Computed values

BiCuTe2 (Pnma) was studied in HSE06, where its theoretical smallest direct gap equals 1.09 eV.
Within r²SCAN, a (102)-oriented Ga2GeMgN4 surface (I-42m) is found to have an ionization potential of 5.26 eV.
Within DD-RSH-CAM with spin-orbit coupling, γ-Bi2MoO6 is found to have a theoretical excess of the smallest direct bandgap over the fundamental bandgap at the DD-RSH-CAM level of 0.02 eV.
Within r2SCAN+rVV10, AsCd2ISb2 (C2/c) is found to have a formation energy per atom of -0.24 eV per atom.
Within Boltzmann transport with scattering in proportion to the density of states (r2SCAN's bands fitted to HSE06's, with spin-orbit coupling), Cd4S5Zn (Cmc21) (temperature: 600, bands: hse06, doping: 21) is found to have a thermopower at 600 K for hole doping of 10²¹ cm⁻³ in the DOS scattering model of 78 μV K⁻¹.
Within r²SCAN, ILaRh (P-3m1) is found to have an average volume per atom of 32.7 Å3/atom.
N3Sc2Zr (P-3m1) (spin-orbit: if heavy) was studied in linear response in r2SCAN, where its electron-phonon coupling parameter λ_el-ph equals 0.39.
HfGeTe3 (Pnma) was studied in HSE06+D3, where its formation energy per atom equals -0.58 eV per atom.
Bi3InS6 (R3m) was studied in HSE06, with r2SCAN's spin-orbit correction, where its theoretical absorber energy bandgap (E_g) in the photodiode equals 0.85 eV.
Within PBEsol+DMFT at 600 K with no U on the anions, BiMg2FeO6 (R3) is found to have a photon energy at α = 5 × 10⁴ cm⁻¹ for an insulator in DMFT of 1.3 eV, an absorption coefficient at a wavelength of 633 nm from dynamical mean-field theory of 9.4 per μm, a 633 nm optical reflectivity within DMFT of 16 %, an E_g (paramagnetic, DMFT optics) of 0.6 eV and an α_sol (200 nm insulator film, DMFT) of 71 %.
Within HSE06, AlGeP (R3m) (temperature: 300) is found to have a maximum directional lattice thermal conductivity κ_lat at T = 300 K (BTE with HSE06 force constants) of 54.62 W/m·K, a mean phonon thermal conductivity κ_ph at 300 K for isotopically pure material (Boltzmann transport, HSE06) of 49.35 W/m·K, a four-phonon scattering fraction for heat-carrying phonons at 300 K (BTE, HSE06) of 6.5 %, a phonon MFP at 50% of cumulative κ_L at 300 K from the HSE06 Boltzmann transport equation of 173.5 nm, a HSE06 lattice thermal conductivity in the a direction at 300 K from the phonon BTE of 54.62 W/m·K and a phononic thermal conductivity κ_ph parallel to the crystallographic b axis at 300 K from the BTE at the HSE06 level of 54.62 W/m·K.
Heusler InPd2Sc (Fm-3m) (wavelength: 800, thickness: 10) was studied in PBEsol, from the optical spectrum, where its free-carrier plasma frequency ω_p equals 5.76 eV.
PSe2 (P21) was studied in r2SCAN+rVV10, where its density equals 4.15 g/cc, its formation energy ΔE_cp relative to the most competing phases equals 33 meV/atom and its energy of cohesion equals 3.01 eV per atom.
Sr2ZnAl (R3m) was studied in r2SCAN, for the best-conducting or the mean polarisation (remark: above a zero of ε1 at 3.21 eV that is too damped to count), where its lowest plasmon excitation energy (polarization-averaged or polarized along the best-conducting direction) equals 9.77 eV.
Mg2O12Zr5 (P-1) was studied in r2SCAN+rVV10, where its formation energy per atom equals -3.59 eV per atom.
brownmillerite-type C2A was studied in r²SCAN, where its κ_L along a at 300 K (BTE, r2SCAN) equals 4.67 W/m·K, its b-axis lattice thermal conductivity at 300 K from the Boltzmann transport equation with r2SCAN equals 5.49 W/m·K, its phonon thermal conductivity along the c axis at 300 K from r2SCAN Boltzmann transport calculations equals 6.22 W/m·K, its phonon MFP at 50% of cumulative κ_L at 300 K from the Boltzmann transport equation with r2SCAN equals 30.6 nm, its average lattice thermal conductivity κ_L at 300 K without isotope scattering (Boltzmann transport equation, r2SCAN) equals 5.47 W/m·K and its four-phonon scattering fraction for heat-carrying modes at 300 K from the Boltzmann transport equation with r2SCAN equals 11.0 %.
AlGaN2 (Pmn21) (temperature: 300) was studied in Boltzmann equation in PET-MAD, on a structure that the potential relaxed and DFT didn't, where its mean phonon thermal conductivity κ_ph at 300 K from the Peierls-Boltzmann equation with a learned interatomic potential equals 100.76 W/m·K, its maximum directional lattice thermal conductivity κ_lat at T = 300 K (BTE with MLIP force constants) equals 126.25 W/m·K, its min. principal κ_L (300 K, BTE, MLIP) equals 83.32 W/m·K, its MLIP-based Boltzmann-transport lattice thermal conductivity anisotropy (highest/lowest direction) at 300 K equals 1.52, its orientation-averaged phonon thermal conductivity at 300 K excluding phonon-isotope scattering (BTE with MLIP force constants) equals 107.21 W/m·K and its avg. phonon linewidth/frequency (300 K, BTE, ML potential) equals 0.30 %.
NTc2 (P63/mmc) was studied in r2SCAN+rVV10, where its formation energy per atom equals -0.26 eV per atom.
ZnTe (F-43m) (temperature: 300, mass of: Zn, mass: 4.0) was studied in Boltzmann equation in r2SCAN, with Zn's mass set to 4, where its orientation-averaged phonon thermal conductivity at 300 K from the Boltzmann transport equation using r²SCAN and a modified mass for one element equals 40.20 W/m·K, its largest principal value of the r2SCAN BTE lattice thermal conductivity tensor at 300 K with the mass of one element artificially altered equals 40.20 W/m·K, its minimum over directions of the lattice thermal conductivity κ_l at 300 K from r2SCAN Boltzmann transport with mass substitution on one element equals 40.20 W/m·K, its lattice thermal conductivity anisotropy κ_max/κ_min at 300 K with one element's mass changed (BTE, r2SCAN) equals 1.00, its isotopically pure average lattice thermal conductivity at 300 K (r2SCAN, BTE, one element's mass changed) equals 49.21 W/m·K and its average phonon linewidth-to-frequency ratio at 300 K from the r2SCAN Boltzmann transport equation with the mass of one element modified equals 1.90 %.
Within r²SCAN, IrNbSi (Pnma) is found to have an average volume per atom of 14.8 Å3/atom. Experiment gives IrNbSi (Pnma) a volume of 14.76 Å³/atom (diffraction).
Within r2SCAN+U, AgNi2O6Te (P1) is found to have a density of 6.59 g/cc and a formation energy ΔE_cp relative to the most competing phases of 44 meV/atom.
Within AMSET without the carriers' screening of phonons (r2SCAN's bands fitted to HSE06's, with spin-orbit coupling), GeO4Si (P3121) (temperature: 600, bands: hse06, carriers: electrons, doping: 19) is found to have an AMSET-calculated electron mobility μ_e at 600 K of 17 cm2/V·s, an AMSET-calculated n-type mobility at 600 K along the axis with the second-highest mobility of 17 cm2/V·s, a fraction of electron scattering due to polar phonons in the pure crystal at 600 K of 96 %, a 1/τ_POP (electrons, pure crystal, 600 K) of 200.9 per ps, an electron drift mobility μ computed using AMSET at a carrier density of 10¹⁹ cm⁻³ and 600 K of 12 cm2/V·s and an electron conductivity σ_n at 600 K (10¹⁹ electrons/cm³, AMSET) of 19 S/cm.
Within HSE06, CuKSe3Ti (P21/m) is found to have a HSE06 lattice thermal conductivity in the a direction at 300 K from the phonon BTE of 0.89 W/m·K, a phononic thermal conductivity κ_ph parallel to the crystallographic b axis at 300 K from the BTE at the HSE06 level of 2.66 W/m·K, a HSE06 κ_ph(300 K) along the crystallographic c axis from the Peierls–Boltzmann equation of 1.03 W/m·K, a phonon MFP at 50% of cumulative κ_L at 300 K from the HSE06 Boltzmann transport equation of 16.0 nm, a mean phonon thermal conductivity κ_ph at 300 K for isotopically pure material (Boltzmann transport, HSE06) of 1.68 W/m·K and a four-phonon scattering fraction for heat-carrying phonons at 300 K (BTE, HSE06) of 9.9 %.
alpha-O4Sr2V (I4/mmm) was studied in r²SCAN, where its average volume per atom equals 13.1 Å3/atom. As measured, it has a volume of 13.22 Å³/atom (diffraction).
Zn4Se3S (R3m) was studied in strained cells' levels (r2SCAN, without spin-orbit coupling), where its deformation potential E_def of the valence band equals 2.4 eV.
O4ScY (Cm) was studied in r2SCAN, of the electrons alone, at long wavelengths, where its double refraction equals 0.175 and its optical index n equals 2.049.
Al6IrO12 (R-3) (temperature: 300) was studied in Boltzmann equation in the hybrid HSE06, where its avg. phonon linewidth/frequency (300 K, BTE, HSE06) equals 1.85 % and its HSE06 BTE fraction of phonon thermal conductivity arising from intermode tunneling at 300 K equals 10.05 %.
Within PBEsol, Mg2ScZn (I4/mmm) is found to have a 300 K nanowire resistivity for a square cross section 8 nm on a side of 31.3 μΩ cm.
Ag2GaInS4 (I-4) was studied in perturbation theory (r2SCAN), where its ε_inf specified in the AMSET settings equals 6.4.
MgZn3Se4 (I-42m) (temperature: 300) was studied in PBEsol, where its PBEsol phonon thermal conductivity in the c direction at 300 K from the Boltzmann transport equation equals 11.52 W/m·K.
Cd2SnGeP4 (I-4) was studied in G0W0@r2SCAN (with r2SCAN's spin-orbit coupling added), where its theoretical minimum direct band gap (G0W0+SOC) equals 1.36 eV and its theoretical difference between the direct and fundamental band gaps (G0W0+SOC) equals 0.00 eV.
BPt3Zn (R-3m) was studied in r²SCAN, where its ρ_ph(300 K) along the best-conducting direction (r2SCAN) equals 20.71 μΩ cm.